DFT-PBEsol run on KGdCo2O6 (P4/mmm, no. 123) finished: cell volume per atom = 10.5 Å³/atom
PET-OMat-S (machine-learned potential) run on stannite Cu2ZnSnSe4, -1% axial strain in the [001] direction finished: cell volume per atom = 23.8 Å³/atom [observed: unstrained Cu2ZnSnSe4 (I-42m): volume 22.93 Å³/atom (diffraction)]
DFT-PBE run on Nb2O5 (I4/mmm) finished: cell volume per atom = 19.2 Å³/atom [observed: Nb2O5 (C2/c): volume 11.91 Å³/atom (diffraction)]
DFT-PBE run on CoNiC2O6 (R-3, no. 148) finished: cell volume per atom = 9.4 Å³/atom
DFT-PBEsol run on Ni3In2Sb2 (C2/m, no. 12), under biaxial strain of +1.5% in the (001) plane finished: cell volume per atom = 17.9 Å³/atom
DFT-PBEsol run on CoAg2Cu (Pmm2, no. 25), at 3 GPa finished: cell volume per atom = 13.7 Å³/atom
DFT (LDA) run on AgNiP (Pnma, no. 62) finished: cell volume per atom = 13.2 Å³/atom
rev-vdW-DF2 run on Zn3GeO4 (R3m) finished: cell volume per atom = 12.6 Å³/atom